{"formula": "sodium bifluoride", "sg": "R-3m", "case": "uniaxial strain ∥ [0001]: -2.4%", "xc": "PBE+D3(BJ)", "remark": "doubtful; without LO-TO splitting", "highest zone-center phonon [cm-1]": 1684, "experiment": "unstrained NaHF2 (R-3m): highest zone-centre phonon 1500 cm⁻¹ (A2u, HF2 asymmetric stretch, broad band, vibrational and neutron spectroscopy)"}
{"formula": "tantalum arsenide", "sg": "I4_1md", "xc": "DFT-LDA", "remark": "without LO-TO splitting", "highest zone-center phonon [cm-1]": 263, "experiment": "highest zone-centre phonon 260.9 cm⁻¹ (non-centrosymmetric body-centred tetragonal, single crystal, 300 K, polarized Raman scattering)"}
{"formula": "HfNbO4", "sg": "P-4m2", "xc": "DFT (PBE)", "remark": "without LO-TO splitting", "highest zone-center phonon [cm-1]": 644}
{"formula": "lithium carbonate", "sg": "C2/m", "xc": "DFT (PBEsol)", "remark": "without LO-TO splitting", "highest zone-center phonon [cm-1]": 1469, "experiment": "Li2CO3 (C2/c): highest zone-centre phonon 1468 cm⁻¹ (powder, ATR infrared spectroscopy)"}